We ran DFT-PBEsol on fluorine at the oxygen position (4-fold site) in BaPbZr2O6 (Pmm2, #25) (16.7% F substitution) and found that its calculated widest band gap in the vicinity of the Fermi level is 2.207 eV and its calculated energy of the lowest unoccupied state relative to the highest occupied state is 0.000 eV.
When Sc2V (P-6m2) is calculated with DFT-PBEsol, the electronic DOS in a window of about ±0.2 eV centered on the Fermi energy is 1.106 states/eV per atom, the average Fermi velocity is 2.507 10⁵ m/s, the spin polarization around the Fermi energy is -43.95 % and the maximum site-projected spin moment is 0.918 Bohr magnetons.
We ran r2SCAN+rVV10 on a two-dimensional structure of ordered W0.5Mo0.5S2 (Pm, #6) (1-layer) and found that its calculated VBM–CBM gap is 1.92 eV. When W0.5Mo0.5S2 (alloy, P63/mmc) is measured, the optical gap is 1.87 eV (1 layer, reflectance contrast at room temperature).
We ran DFT-PBEsol on the (110) Li2LuIn surface (Fm-3m, #225) (9.6 Å thin film) (remark: doubtful: it includes the strain energy of another functional's geometry) and found that its surface energy γ is 1.04 J/m^2.